Simulation summary

Formula; Space group; Case; Functional; Remark; Result; observed
ScAg8Zn4; C2/m; neutral Ag vacancy (12-fold site), 26-atom cell; DFT (PBEsol); -; density of states within about 0.4 eV of the Fermi level 0.432 states/eV per atom; -
MoNi2Ru2; I4mm; (110) surface plane, film thickness 7.4 Å; r2SCAN+rVV10; -; work function 4.9 eV; -
Au3Se4Ta; P-43m; -; DFT (PBEsol); -; bulk modulus 35 GPa; -
InBi; P4/nmm; -; SevenNet-l3i5 (machine-learned potential); -; volume 31 Å³ per atom; volume 29.88 Å³/atom (diffraction)
AsFe3; P63/mmc; (0001) surface plane, film thickness 8.4 Å; DFT (PBEsol); -; net magnetic moment 1.6 μB per atom; -
CuLa2Sn6; Amm2; (010) surface plane, film thickness 6.7 Å; r2SCAN meta-GGA; doubtful; density of states within about 0.2 eV of the Fermi level 0.477 states/eV per atom; -
In2Mg2SrZn2; R-3m; neutral zinc vacancy, supercell size: 49 atoms; HSE06 hybrid DFT; -; density of states within about 0.4 eV of the Fermi level 0.272 states/eV per atom; -
AuPd8Sn6; R-3; (11-20) surface plane, film thickness 7.8 Å; PET-OMat-S (machine-learned potential); -; surface energy 1.0 J/m²; -